Simulation summary

crystal	space group	case	experimental value	functional	remark	result
B2 LuIr	Pm3̄m	(001) biaxial strain, ε = +0.5%	-	r2SCAN meta-GGA	-	ΔE vs. the undeformed cell 0.658 meV per atom; average in-plane stress (σ_xx + σ_yy)/2 (tensile > 0) 1.476 GPa
ordered PtS₀.₅Se₁.₅	P3̄m1	P3̄m1 configuration, 25% heteroatomic pairs	-	PBE+D3(BJ)	-	volume 19.1 Å3/atom
ZnO	-	+2% [112̄0] uniaxial strain	unstrained ZnO (P63mc): highest zone-centre phonon 551.7 cm⁻¹ (single crystal, 10 K, inelastic neutron scattering)	PET-MAD-S 1.6 (machine-learned potential)	without LO-TO splitting	maximum zone-center phonon frequency (no LO-TO splitting) 538 cm-1
ordered Ge₀.₃₁₂₅Si₀.₆₈₇₅	Pm	-	-	r2SCAN meta-GGA	-	E_form 0.02 eV/atom
AgFeO2	R-3m	+3% uniaxial strain along [1-100]	-	DFT (PBEsol)	-	DOS within ~0.2 eV of E_F 0.789 states/eV per atom; average Fermi velocity 1.278 10⁵ m/s; degree of spin polarisation around E_F -89.95 %; highest spin moment of any atom 1.026 Bohr magnetons; ΔE vs. the undeformed cell 2.812 meV per atom; uniaxial stress (+ tensile, − compressive) 3.864 GPa
ZnSn₂CuO₄	P4mm	-	-	SevenNet-l3i5 (machine-learned potential)	-	volume 16.2 Å3/atom
ordered Hf₀.₅Zr₀.₅O₂	I4₁/a	-	-	WC	doubtful: it includes the strain energy of another functional's geometry	relative energy E_rel (reference: C2/m structure) -17.73 meV per atom
antifluorite Mg₂Pb	-	-3% [001] uniaxial strain	unstrained Mg2Pb (antifluorite, Fm-3m): density 5.1 g/cm³	DFT (PBEsol)	-	calculated density 5.401 g/cm³; avg. NN distance r_NN 2.946 angstrom; shortest Mg nearest-neighbour distance 2.946 angstrom; maximum first-shell Mg–neighbour separation r_max 2.946 angstrom; average lateral strain 0.915 %
Pb₂HfRuO₆	C2/m	-	-	MACE-MPA-0 (machine-learned potential)	-	E_form -1.92 eV/atom
wurtzite-derived MgGeN₂	-	-	MgGeN2 (Pna21): band gap 4.28 eV (film, optical transmittance)	HSE06@PBE	-	calculated band gap 4.09 eV
SnSrHf₂O₆	P4/mmm	12 GPa	-	DFT-LDA	-	unit-cell edge length a 3.995 angstrom; c-axis length 7.996 angstrom; calculated density 8.580 g/cm³; avg. NN distance r_NN 2.160 angstrom; ⟨d⟩ from the Sn site to its 12 NNs 2.848 angstrom
SrCaCd4Sb4	P-3m1	-	-	r2SCAN+D3(BJ)	-	calculated lowest direct bandgap 0.537 eV
ordered Cd₀.₂₅Zn₀.₇₅S₀.₂₅Te₀.₇₅	Pm	(001) biaxial strain, ε = -1%	-	PET-OMat-S (machine-learned potential)	-	ΔE vs. the undeformed cell 1.261 meV per atom; average in-plane stress (σ_xx + σ_yy)/2 (tensile > 0) -0.721 GPa
ordered Sc₀.₇₅Al₀.₂₅N	R3̄m	(101̄0)-plane biaxial strain: +1.5%, cell clamped out of plane	-	DFT (PBEsol)	-	calculated band gap 0.22 eV
ScAl2InO6	R3	-	-	DFT (PBE)	-	E_form -2.73 eV/atom
Ge5S2Se3	R-3m	-	-	DFT (PBE)	-	E_form -0.20 eV/atom
CsP4F13	I-4	-	-	TPSS	-	calculated lowest direct bandgap 5.048 eV
Ge₃S₄Se₂	-	free-standing 2D crystal	-	DFT (PBE)	doubtful	E_vac − E_VBM 5.65 eV
Ba2ZnWO6	Fm-3m	-	-	GLLB-SC	-	calculated band gap 5.05 eV
MnP-type NiSi	Pnma	(001) biaxial strain, ε = +2%	NiSi (Pnma): highest zone-centre phonon 398 cm⁻¹ (film, Raman scattering at room temperature)	DFT (PBE)	without LO-TO splitting	maximum zone-center phonon frequency (no LO-TO splitting) 378 cm-1
WCr₂B₃	Amm2	-	-	r2SCAN meta-GGA	-	DOS within ~0.4 eV of E_F 0.560 states/eV per atom
ordered Na₀.₅Li₀.₅AlO₂	Pc	(100) biaxial strain, ε = -2%	-	DFT (PBE)	-	maximum first-shell Al–neighbour separation r_max 1.797 angstrom; perpendicular strain ε_⊥ along the (100) normal 1.301 %
NiO	P4₂/mnm	-	-	DFT (PBE)	-	magnetization M 0.92 μB/atom
MnHgSe₂	R3m	-	-	MACE-MPA-0 (machine-learned potential)	not the ground state	E_form -0.33 eV/atom